Computed values

cubic AlN (Fm3̄m), -3% uniaxial strain parallel to [110] by DFT (PBEsol) => mean atomic volume 8.1 Å³/atom; vs experiment: unstrained AlN (P63mc): volume = 10.43 Å³/atom (diffraction)
tetragonal NbMo₇ (P4/mmm) by DFT (PBEsol) => mean atomic volume 15.5 Å³/atom
monoclinic MgV₅O₁₂ (C2), -2% uniaxial strain parallel to [100] by hybrid DFT (HSE06) => mean atomic volume 13.5 Å³/atom
Hf2ZrO (Cc) by MACE-MPA-0 (machine-learned potential) => mean atomic volume 17.5 Å³/atom
trigonal Pd₂AuTe₆ (P3̄1m), P3̄1m chemical order, 33% hetero-pairs by DFT (PBEsol) => mean atomic volume 24.3 Å³/atom
tetragonal Rb₂O₈IBr (I4̄m2) by DFT (PBEsol) => mean atomic volume 19.3 Å³/atom
monoclinic ordered Sn₀.₅Ge₀.₅Se (Pm) by r²SCAN+rVV10 => mean atomic volume 25.5 Å³/atom
triclinic CaGe₂O₅, +3% isotropic strain within the (010) plane by DFT (PBEsol) => mean atomic volume 11.9 Å³/atom; vs experiment: unstrained CaGe2O5 (P-1): volume = 11.35 Å³/atom (diffraction)
cubic Fe₃Cu (Fm3̄m) by DFT (PBEsol) => mean atomic volume 11.3 Å³/atom
monoclinic Sr₂Au₆Sn (C2/m) by DFT (r2SCAN) => mean atomic volume 23.2 Å³/atom
hexagonal SiO₂ (P6₃22) by hybrid DFT (HSE06) => mean atomic volume 15.9 Å³/atom; vs experiment: SiO2 (P3221): volume = 12.56 Å³/atom (diffraction)
tetragonal LaRuFeSi₂ (I4̄m2) by hybrid DFT (HSE06) => mean atomic volume 16.9 Å³/atom
triclinic Cd₂Sn₂HgTe₅ (P1) by DFT (PBEsol) => mean atomic volume 28.4 Å³/atom
monoclinic C₂₀H₈S₂ (P2₁/c), under 6 GPa by PET-MAD-S 1.6+D3(BJ) (machine-learned potential) => mean atomic volume 8.5 Å³/atom; vs experiment: C20H8S2 (P21/c) at ambient pressure: volume = 10.75 Å³/atom (173 K, diffraction)
Nb5W4 (I4/mmm) by DFT (r2SCAN) => mean atomic volume 17.0 Å³/atom
n-butane (C₄H₁₀), under 2 GPa by rVV10 => mean atomic volume 6.6 Å³/atom